Calculated properties

* L10 PdPt (space group P4/mmm): WC bulk modulus B$_0$ 253 GPa
* rock salt SrSe: PBEsol bulk modulus B$_0$ 45 GPa; vs experiment: bulk modulus 45 GPa (powder, high-pressure X-ray diffraction)
* FeNiGe2 (space group Pmn21): PBEsol bulk modulus B$_0$ 177 GPa
* As4 Fe3 Na4 Zn1 (space group Pmm2): PET-OMat-S (machine-learned potential) bulk modulus B$_0$ 39 GPa
* TaNbC2 (space group P-6m2): PBEsol bulk modulus B$_0$ 299 GPa
* Co3 Ni3 Pt2 (space group C2/m): MACE-MPA-0 (machine-learned potential) bulk modulus B$_0$ 220 GPa
* Co3 Pd1 (space group Pmm2): EAM (force field) bulk modulus B$_0$ 179 GPa
* Mo2Co (space group I4/mcm): EAM (force field) bulk modulus B$_0$ 252 GPa
* As4 Cd1 Li4 Zn3 (space group P-43m): PBE+D3(BJ)+U bulk modulus B$_0$ 60 GPa
* Co (space group Fm-3m): PBE bulk modulus B$_0$ 204 GPa; vs experiment: bulk modulus 187 GPa (fcc)
* Ni1 Pt1 V1 (space group Imm2): PBE bulk modulus B$_0$ 231 GPa
* C1 Hf1 N2 Ti2 (space group I4/mmm): PET-MAD-S 1.6 (machine-learned potential) bulk modulus B$_0$ 258 GPa
* Na2 O3 Te1 (space group P-3): MACE-MPA-0 (machine-learned potential) bulk modulus B$_0$ 31 GPa
* zinc-blende AlP (space group F-43m): r²SCAN bulk modulus B$_0$ 91 GPa; vs experiment: bulk modulus 95 GPa
* ordered Sb$_2$Se$_{1.5}$Te$_{1.5}$ (space group C2/m): PBE bulk modulus B$_0$ 17 GPa
* ordered WGe$_{0.75}$Si$_{1.25}$ (space group Amm2): PET-OMat-S (machine-learned potential) bulk modulus B$_0$ 196 GPa